GGA-PBEsol run on CoB (cobalt monoboride) (Cmcm, orthorhombic) finished: cell volume per atom = 8 Å³/atom [experimental value: CoB (Pnma): volume = 7.86 Å³/atom (diffraction)]
r2SCAN+D3(BJ) run on Rb2LiSb (F-43m) finished: cell volume per atom = 33 Å³/atom
PET-OMat-S (machine-learned potential) run on HgZn3S2Te2 (R3m, rhombohedral) finished: cell volume per atom = 26 Å³/atom
MS1 run on Sr2CaSbBr2Cl (P4/mmm, tetragonal) finished: cell volume per atom = 36 Å³/atom
r²SCAN run on In3Al2P2As3 (R3m) finished: cell volume per atom = 25 Å³/atom
PET-OMat-S (machine-learned potential) run on Cd5Hg2S6Se (Imm2) finished: cell volume per atom = 27 Å³/atom
r²SCAN run on Nb2WMo3 (Cmm2, orthorhombic) finished: cell volume per atom = 16 Å³/atom
EAM (force field) run on Au3Cu5 (Cmmm) finished: cell volume per atom = 14 Å³/atom
CHGNet 0.3.0 (machine-learned potential) run on InNbO4 (indium niobate) (P2/c, monoclinic) finished: cell volume per atom = 13 Å³/atom [experimental value: volume = 11.96 Å³/atom (diffraction)]
LAK run on ZrPt2Ag (I4/mmm, tetragonal) finished: cell volume per atom = 18 Å³/atom
r²SCAN run on Ba2ZnCd3Ge4 (C222, orthorhombic) finished: cell volume per atom = 24 Å³/atom
LAK run on B2 CoGa (Pm-3m), +2% uniaxial strain along [001] finished: cell volume per atom = 12 Å³/atom [experimental value: unstrained CoGa (Pm-3m): volume = 11.92 Å³/atom (diffraction)]
GGA-PBEsol run on PtCuAl2 (I4/mmm) finished: cell volume per atom = 14 Å³/atom
GFN1-xTB (tight binding) run on C (R-3m), +2.4% uniaxial strain along [0001] finished: cell volume per atom = 9 Å³/atom [experimental value: unstrained C (Fd-3m): volume = 5.67 Å³/atom (303 K, diffraction)]
SevenNet-l3i5 (machine-learned potential) run on K4Pd2S5O (Cm, monoclinic) finished: cell volume per atom = 22 Å³/atom
PET-MAD-S 1.6 (machine-learned potential) run on AgPtCuAl (Pmmm, orthorhombic) finished: cell volume per atom = 14 Å³/atom